eta-MgZn2: theory against experiment

### Resistivity at 300 K
| source | value | notes |
|---|---|---|
| r2SCAN meta-GGA | 12 μΩ cm | calculated |
| phonons alone in r2SCAN, at 300 K | 11.8 μΩ cm | calculated |
| experiment | 15.9 μΩ cm | - |
| experiment | 18.975 μΩ cm | polycrystal, 313 K, electrical conductivity, deformed sample |

### Poisson's ratio
| source | value | notes |
|---|---|---|
| r2SCAN meta-GGA | 0.26 | calculated |
| experiment | 0.27 | single crystal, from measured single-crystal elastic constants |

### C44
| source | value | notes |
|---|---|---|
| r2SCAN meta-GGA | 38.3 GPa | calculated |
| experiment | 27.7 GPa | single crystal, single-crystal measurement |